HSEsol run on Mn3Co2PtNi2 [#42] finished: theoretical VBM–CBM gap = 0.00 eV
HISS run on USbBi [P4/nmm], +3.6% biaxial strain in the (001) plane finished: theoretical VBM–CBM gap = 0.00 eV
DFT (LDA) run on Y3Ir [#63], at 6 GPa finished: theoretical VBM–CBM gap = 0.00 eV [expt.: Y3Ir (Pnma) at ambient pressure: band gap = 0 eV (metallic, no gap)]
rev-vdW-DF2 run on ZrWN2 [#174] finished: theoretical VBM–CBM gap = 0.00 eV
N12-SX run on Hf2V3N5 [#187], with the lattice vectors of Nb2V3N5 finished: theoretical VBM–CBM gap = 0.00 eV
DFT-HSE06 run on Sc4CSeS2 [#2] finished: theoretical VBM–CBM gap = 0.00 eV
MS2 run on NaBeSb [#129] finished: theoretical VBM–CBM gap = 0.59 eV
HSE06+D3 run on CdI2-type HfSe2, -1.5% [0001] uniaxial strain finished: theoretical VBM–CBM gap = 1.14 eV [expt.: unstrained HfSe2 (P-3m1): band gap = 1.1 eV]